DFT results

formula	space group	system	theory	remark	result	lab value
PtF4	Fdd2	-	PBE	-	formation energy -1.25 eV per atom	formation enthalpy -681.2 kJ/mol (at 298 K, by solution calorimetry)
TlInBi2	#51	(1 0 0) facet, 9.7 Å thin film	r2SCAN	doubtful	density of states within about 0.2 eV of the Fermi level 0.368 states/eV per atom	-
Be2SeS	#115	-	PET-OMat-S (machine-learned potential)	-	volume 15.9 Å³ per atom	-
In3Ga2AlN6	Cm	-	PBEsol	-	volume 13.1 Å³ per atom	-
AlGa2P3	Cmc21	(100) surface, 11.6 Å film	PBE	-	electron affinity 3.84 eV	-
TiSSe	-	neutral selenium-on-sulfur antisite defect (Se_S) in a sheet, vs. pure elements, 36 atoms/cell	LDA	doubtful: it includes the strain energy of another functional's geometry	formation energy 0.52 eV	-
GaP	-	(1 1 0) facet, 5.8 Å thin film	PBE+D4	-	calculated band gap 0.36 eV	bulk GaP (F-43m): band gap 2.26 eV (approximate)
Mg2Hg2ZnTe5	Cm	neutral Hg vacancy (site 1 of 2), 30-atom cell	PBEsol	-	mean outward shift of the defect site's first shell of neighbours -0.330 Å; largest shift of a host atom 0.407 Å	-
CoNiSi2	#26	(0 1 0) facet, 11.6 Å thin film	r2SCAN	-	work function 4.16 eV	-
CsNaCl2	#166	(11-20) facet, 8.9 Å thin film	PBE	-	surface energy 0.11 J/m²	-
Zn2SeTe	P3m1	(11-20) surface, 6.1 Å film	HSE06@PBE	-	ionization potential 6.13 eV	-
β-MoSi2	P6222	(11-20) surface, 8.4 Å film	PET-OMAD-S (machine-learned potential)	-	surface energy 2.28 J/m²	-
SnGe4C	#156	substitutional antimony on the tin site (Sb_Sn), sublattice concentration 1/4	PBEsol	-	density of states within about 0.4 eV of the Fermi level 0.202 states/eV per atom	-
zinc-blende ZnS	#216	substitutional indium on the zinc site (In_Zn), sublattice concentration 1/16	r2SCAN	-	lattice constant a 5.440 Å; mean distance from the doped site to its 4 nearest neighbours 2.622 Å; change in volume per atom 3.119 %	-
Zn3SO2	#36	(1 1 0) facet, 15.3 Å thin film	AM05	-	calculated smallest direct gap 1.830 eV	-
Ni2GeSi	P21	-	PBE	-	formation energy -0.27 eV per atom	-
InBP2	#160	-	MACE-MPA-0 (machine-learned potential)	-	volume 18.3 Å³ per atom	-
MgZn2O3	#5	(1 0 0) facet, 14.5 Å thin film	PBE	-	ionization potential 5.57 eV	-
InGaTe2	#166	(11-20) facet, 8.5 Å thin film	BLYP	-	calculated band gap 0.00 eV	-
GaAlO3	R-3	(11-20) surface, 7.4 Å film	PBE	-	electron affinity 4.77 eV	-
Ga4Al2P5N	C2	Zn substituting for Al, 1 in 6	r2SCAN	-	lattice constant a 5.274 Å; lattice constant b 15.80 Å; lattice constant c 5.298 Å; mean distance from the doped site to its nearest neighbour 2.068 Å; change in volume per atom -0.038 %	-
Cd3SeTe2	#119	(1 0 0) facet, 4.5 Å thin film	PBE+D3(BJ)	-	calculated smallest direct gap 1.793 eV	-
Si	-	(0 0 1) facet, film thickness: 5.4 Å, termination: H	r2SCAN	doubtful: it includes the strain energy of another functional's geometry	surface energy relative to the bulk and H2 molecules 0.520 J/m²	-
thortveitite-type In2Ge2O7	#12	-	PET-OMat-S+D3(BJ) (machine-learned potential)	-	volume 13.3 Å³ per atom	volume 12.54 Å³/atom (diffraction)
BaZnAsF	#129	neutral zinc vacancy defect (Vac_Zn), calculated in a cell of 32 atoms	r2SCAN	-	mean outward shift of the defect site's first shell of neighbours -0.006 Å; largest shift of a host atom 0.095 Å	-
orthorhombic PtSi	-	(0 0 1) facet, 5.9 Å thin film	PBEsol	-	mean distance to the nearest neighbour 2.407 Å; distance between the film's outermost nuclei 4.853 Å; shortest distance between two atoms 2.385 Å	-
Cu3Sn	#194	(0001) facet, 6.4 Å thin film	PBEsol	-	mean distance to the nearest neighbour 2.625 Å; distance between the film's outermost nuclei 4.756 Å; shortest distance between two atoms 2.590 Å	-
PtCoO2 delafossite	-	(11-20) facet, 8.4 Å thin film	LDA	doubtful: it includes the strain energy of another functional's geometry	surface energy 2.20 J/m²	-
Cd6SSe2Te3	#8	-	PBE+D3(BJ)	-	calculated band gap 0.46 eV	-
Cd2ZnCl6	#12	2D slab, 2L	PET-OMAD-S+D3(BJ) (machine-learned potential)	-	cleavage energy 0.30 J/m²	-
Zr3C2N	#182	-	PBE	doubtful: it includes the strain energy of another functional's geometry	energy of mixing from ZrN and ZrC in the P63/mmc structure 17.33 meV/atom	-
GeSi5N8	#6	neutral nitrogen vacancy defect (Vac_N) (site 2 of 8), vs. pure elements, 28 atoms/cell	r2SCAN	-	formation energy 5.73 eV	-